Simulation summary

crystal, symmetry, system, functional, remark, result, expt.
NbMo4, "I4/m, tetragonal", "hafnium on the niobium site, substitution level 1/5", r2SCAN+rVV10, -, DOS within ~0.4 eV of E_F 0.511 states/eV per atom, -
HfPtNi4, "F-43m, cubic", "manganese on the nickel site, substitution level 1/16", PBEsol+SOC, -, DOS within ~0.4 eV of E_F 1.026 states/eV per atom; net μ_spin per cell 3.524 μ_B; highest spin moment of any atom 2.795 μ_B; largest orbital moment magnitude on any atom 0.018 μ_B, -
Pd5AuIn4, "P4/mmm, tetragonal", "neutral vacant palladium site (next to 4 Au, 4 In and 6 Pd), 40-atom simulation cell", DFT-PBEsol, -, DOS within ~0.4 eV of E_F 0.342 states/eV per atom, -
W3SnS7Se, "P3m1, trigonal", -, BEEF-vdW, -, DOS within ~0.4 eV of E_F 0.060 states/eV per atom, -
NbW3Se5Te3, "P1, triclinic", "chlorine on the selenium site (site 5 of 5), substitution level 1/10", optB88-vdW, -, DOS within ~0.4 eV of E_F 0.384 states/eV per atom, -
NaCl-type InAs, -, "molybdenum on the indium site, substitution level 1/16", r2SCAN+rVV10, doubtful, DOS within ~0.4 eV of E_F 0.416 states/eV per atom, -
ordered Ta0.5Nb0.5Ru2Co, "Pmm2, orthorhombic", "neutral cobalt-on-tantalum antisite, 32-atom simulation cell", DFT-PBEsol, -, DOS within ~0.4 eV of E_F 1.156 states/eV per atom; spin polarisation near the Fermi level 0.11 %; net μ_spin per cell 1.148 μ_B; highest spin moment of any atom 0.831 μ_B, -
Y3Ru3Ga8, C2/m, -, DFT-HSE06, -, DOS within ~0.4 eV of E_F 0.384 states/eV per atom, -
γ′-Ni3Al, -, -, r2SCAN+rVV10, -, DOS within ~0.4 eV of E_F 0.607 states/eV per atom; spin polarisation near the Fermi level -50.68 %; highest spin moment of any atom 0.346 μ_B, "ordered moment = 0.075 μB (cubic Cu3Au type (L1_2), for Ni, magnetisation)"
UV2, "Fd-3m, cubic", "lutetium on the uranium site, substitution level 1/8", DFT-r2SCAN, -, DOS within ~0.4 eV of E_F 1.628 states/eV per atom, -
BaInAs, "Pnma, orthorhombic", -, DFT (LDA), -, DOS within ~0.4 eV of E_F 0.220 states/eV per atom, -
TiVPt6, P4/mmm, "Ta substituting for V, 1 in 4", DFT-PBEsol, -, DOS within ~0.4 eV of E_F 0.781 states/eV per atom; spin polarisation near the Fermi level 52.25 %; net μ_spin per cell 5.054 μ_B; highest spin moment of any atom 1.589 μ_B, -